| compound | symmetry | case | experimental value | method | calculated electronic band gap [eV] |
|---|---|---|---|---|---|
| Ge₃Ni₂Pt₂Si | Pm, no. 6 | +2% biaxial strain in (001), no Poisson relaxation | - | PBEsol | 0.00 |
| Br₂Cd₃Cl₂F₂ | Fmmm, no. 69 | +0.5% uniaxial deformation along [001] | - | PBE | 2.11 |
| In₂Se₄Sn | - | 2D sheet | - | PBEsol | 0.00 |
| low-temperature AsLi₃O₄ | - | +1.2% uniaxial deformation along [001] | - | HSE06@PBE | 6.13 |
| LiNbO₃ | P4mm, no. 99 | - | LiNbO3 (R3c): band gap 3.97 eV (optical absorption edge) | GW (G0W0@PBE) | 3.38 |
| MoO₆W | Cmmm, no. 65 | - | - | r2SCAN | 0.51 |
| Hf₂O₆PbSr | P4/mmm, no. 123 | - | - | r2SCAN | 3.74 |
| O₃V₂ | R3̄m, no. 166 | at 4 GPa | O3V2 (phase not stated) at ambient pressure: band gap 0.66 eV (low-temperature insulating phase) | PBE | 0.00 |
| AlAs₆Ga₆Sb | Cm, no. 8 | at 1 GPa | - | PBEsol | 0.38 |
| Li₂NbO₆Ta | Amm2, no. 38 | (100) plane strained biaxially by +0.75% | - | HSE06@PBE | 5.42 |
| AlGaN₂ | P3m1, no. 156 | - | - | vdW-DF2 | 2.37 |
| LaRu₃Si₂ | P6/mmm, no. 191 | - | LaRu3Si2 (phase not stated): band gap 0 eV (a metal, no gap) | revTPSS | 0.00 |
| AlMo₃W₂ | Pm, no. 6 | - | - | TPSS | 0.00 |
| GeN₄Pb₂Zr | Cm, no. 8 | (100) plane strained biaxially by -3% | - | HSE06@PBE | 2.26 |
| ZrGeO4 | P4/nbm | - | - | LDA | 3.47 |
| GeO₄Si | I4₁md, no. 109 | (001) plane strained biaxially by +1% | - | PBEsol | 2.90 |
| AlAs₂Ga₂P | I4̄m2, no. 119 | - | - | PBEsol | 1.27 |
| Ge₃N₈Si₂Sn | Imm2, no. 44 | (001) plane strained biaxially by +1% | - | HSE06@PBE | 3.34 |
| Co₃NiTi₂ | Amm2, no. 38 | - | - | PBEsol | 0.00 |
| FeGeRh | P6̄2m, no. 189 | applied [112̄0]–[11̄00] shear of +4.5% | - | LAK | 0.00 |
| OSn | Pmn2₁, no. 31 | applied [001]–[100] shear of +3.6% | unstrained OSn (P4/nmm): band gap 0.7 eV (indirect, optical absorption) | HSE06@PBE | 2.00 |
| HfZr2O6 | I4/mmm | at 3 GPa | - | TPSS | 3.60 |
| Cr₂ReWZr₂ | C2/m, no. 12 | - | - | PBE | 0.00 |
| 1T-SSeSn | - | +1.2% uniaxial deformation along [112̄0] | SSeSn (alloy, P-3m1): band gap 1.59 eV (nanostructure, diffuse reflectance) | PBE+D3(BJ) | 0.64 |